Calculated properties

Calculations on tin monoxide (SnO) in Cmce, no. 64 with HSE06@PBE yield a theoretical direct gap E$_g$,dir of 2.398 eV. When SnO (P4/nmm) is measured, the smallest direct gap is 2.27 eV.

With MACE-MPA-0+D3(BJ) (machine-learned potential), we obtain for ordered Ga$_{0.5}$Al$_{0.5}$P in Pmn2$_1$, no. 31 a Θ$_D$ (elastic) of 437.3 K.

Calculations on HfTa3 in P-6m2 with RPBE yield a density of states N(E) averaged over approximately E$_F$ ± 0.2 eV of 1.459 states/eV per atom and an average band velocity magnitude at E$_F$ of 3.315 10⁵ m/s.

With DFT-PBEsol, we obtain for CdHgSe2 in P-4m2 a VRH shear modulus G of 14.70 GPa, an isotropic Young's modulus in the Voigt–Reuss–Hill (VRH) scheme of 40.29 GPa, a C$_{11}$ of 76.70 GPa, a C$_{12}$ of 32.62 GPa, a C$_{13}$ of 46.34 GPa and a C$_{33}$ of 62.31 GPa.

With HSE06@PBE, we obtain for cubic perovskite cesium lead fluoride (under uniaxial strain of +1% in the [111] direction) a theoretical direct gap E$_g$,dir of 3.299 eV.

With rev-vdW-DF2, we obtain for Hf1 Pt1 Se4 in P-3m1, no. 164 (-2.25% equibiaxial strain in (0001)) a density of states N(E) averaged over approximately E$_F$ ± 0.2 eV of 0.110 states/eV per atom, an energy difference ΔE with respect to the unstrained lattice of 11.74 meV per atom and a direction-averaged in-plane stress σ$_{ip}$ (positive for tension) of -3.623 GPa.

Calculations on InAl3N4 in P3m1 with DFT-PBEsol yield an a-axis lattice constant of 3.207 angstrom, a unit-cell parameter c of 10.46 angstrom, a density ρ of 4.487 g/cm3, a mean distance to the closest neighbouring atom of 1.914 angstrom, a shortest In–neighbor distance in the first coordination shell of 2.067 angstrom and a first-shell In bond distance (max.) of 2.186 angstrom.

Calculations on Hf2 O8 Si1 Ti1 in I-4m2, no. 119 (+2% equibiaxial strain in (001)) with DFT (LDA) yield a relative change in the (001) interplanar spacing of -1.218 %.

With DFT-PBEsol, we obtain for ordered Sc$_{0.5}$In$_{0.5}$N in P4/nmm, no. 129 a theoretical direct gap E$_g$,dir of 0.578 eV.

With DFT-r2SCAN, we obtain for ordered MgIn$_{0.5}$Ga$_{1.5}$O$_4$ in R-3m, no. 166 (+0.8% equibiaxial strain in (0001)) an effective mass of electrons of 0.29 m0.

Calculations on Ba1 Br1 N1 Sr1 in R3m, no. 160 (under uniaxial strain of +1.2% in the [0001] direction) with DFT-PBEsol yield an energy difference ΔE with respect to the unstrained lattice of 0.817 meV per atom and an axial stress under uniaxial loading (tensile positive) of 0.851 GPa.

With DFT-r2SCAN, we obtain for Ge1 In2 O7 Si1 in Cm, no. 8 (same cell size and shape as Y$_2$SiGeO$_7$) (remark: doubtful) a directional harmonic mean hole mass ⟨1/m$_h$*⟩⁻¹ of 2.810 m0.

With PET-OMAD-S (machine-learned potential), we obtain for monoclinic LiYO$_2$ (under uniaxial strain of -1.2% in the [010] direction) an energy difference ΔE with respect to the unstrained lattice of 0.729 meV per atom and an axial stress under uniaxial loading (tensile positive) of -1.530 GPa.

Calculations on C2 Cu3 Ru3 Sc2 in P4mm, no. 99 with WC (remark: doubtful: it includes the strain energy of another functional's geometry) yield an energy relative to the ordered P-4m2 structure of -14.96 meV per atom.

With PBEsol+U, we obtain for Mo2 O11 Ta1 V1 in R3m, no. 160 a theoretical band gap of 1.36 eV.

Calculations on ordered In$_{0.5}$Ga$_{0.5}$O in P6$_3$/mmc, no. 194 with MACE-MPA-0 (machine-learned potential) (remark: doubtful: it includes the strain energy of another functional's geometry) yield a ΔE relative to R3m of -91.79 meV per atom.

Calculations on Bi1 Hf2 K1 O6 in Amm2, no. 38 with PET-OMat-S (machine-learned potential) yield a volume of 14.4 A^3/atom.

Calculations on Li4SrSe2I2 in P4/mmm (-2% uniaxial strain along [110]) with HSEsol yield a theoretical direct gap E$_g$,dir of 2.930 eV.

With DFT-PBE, we obtain for C6 Cr1 Ta5 in Cmmm, no. 65 a volume of 10.9 A^3/atom.

Calculations on TaSnS4 in P2/m with r2SCAN+rVV10 yield a density of states N(E) averaged over approximately E$_F$ ± 0.2 eV of 0.397 states/eV per atom.

Calculations on SnSb in F-43m with DFT-PBE yield a density of states N(E) averaged over approximately E$_F$ ± 0.4 eV of 0.784 states/eV per atom and a ΔE relative to P-6m2 of 51.90 meV per atom.

With rSCAN, we obtain for TaWC2 in R-3m a density of states N(E) averaged over approximately E$_F$ ± 0.2 eV of 0.377 states/eV per atom and an average band velocity magnitude at E$_F$ of 7.373 10⁵ m/s.

With DFT-PBEsol, we obtain for C2 Lu6 Pb1 Zn1 in P4/mmm, no. 123 a theoretical band gap of 0.00 eV.

Calculations on ordered Hf$_{0.5}$Zr$_{0.5}$GeO$_4$ in Pmmm, no. 47 with optB88-vdW yield a volume of 11.4 A^3/atom.

Calculations on L10 PtZn in P4/mmm, no. 123 (+1% equibiaxial strain in (001)) with PET-OMat-S (machine-learned potential) yield a volume of 14.7 A^3/atom. Measurements on unstrained PtZn (P4/mmm) find a volume of 14.40 Å³/atom (diffraction).

Calculations on Hf1 N8 Si5 in I-4, no. 82 with DFT-PBE yield an E$_f$ of -0.93 eV atom⁻¹.

With DFT-PBEsol, we obtain for Ba1 Hf2 O6 Sn1 in P4/mmm, no. 123 (remark: doubtful) an effective mass of electrons of 0.83 m0.

Calculations on CuAu-I ordered In$_{0.5}$Ga$_{0.5}$As in P-4m2, no. 115 with PET-OMat-S (machine-learned potential) yield a VRH shear modulus G of 28.92 GPa, an isotropic Young's modulus in the Voigt–Reuss–Hill (VRH) scheme of 73.13 GPa, a ΔE relative to P3m1 of -11.75 meV per atom, an isotropic Poisson ratio (VRH) of 0.265, an estimated Vickers hardness (empirical correlation) of 4.367 GPa and a polycrystalline P-wave velocity of 4.167 km/s.

Calculations on ordered Ti$_2$In$_{0.5}$Al$_{0.5}$N in P-6m2, no. 187 with DFT-PBEsol yield a density of states N(E) averaged over approximately E$_F$ ± 0.2 eV of 0.484 states/eV per atom.

Calculations on Mg1 Mn2 Ni4 Si1 in R-3m, no. 166 with SevenNet-l3i5 (machine-learned potential) yield an E$_f$ of -0.29 eV atom⁻¹.

Calculations on Ba3Ti2SnO9 in Cmm2 (-1.2% uniaxial strain along [010]) with DFT-r2SCAN yield an a-axis lattice constant of 5.706 angstrom, a b-axis length of 16.89 angstrom, a unit-cell parameter c of 4.144 angstrom, a density ρ of 6.408 g/cm3, a mean distance to the closest neighbouring atom of 2.112 angstrom and a shortest O–neighbor distance in the first coordination shell of 1.834 angstrom.

Calculations on Pb6O in P-31c with DFT-PBE yield a theoretical band gap of 0.00 eV.